First-principles data

Crystal & Symmetry & System & Functional & Remark & Result & expt. \\
\hline
TiSnO$_{3}$ & No. 38 & - & MACE-MPA-0 (machine-learned potential) & without LO-TO splitting & highest phonon wavenumber at q = 0 (without LO–TO splitting) 616 cm^-1 & TiSnO3 (R-3): highest zone-centre phonon = 706 cm⁻¹ (powder, 300 K, Raman) \\
MnSi & P213 & on the lattice of MnGe & DFT (LDA) & - & net magnetization 1.01 μB/atom & unstrained MnSi (B20, P213): saturation moment per atom = 0.2 μB (spontaneous moment per Mn; helimagnetic in zero field) \\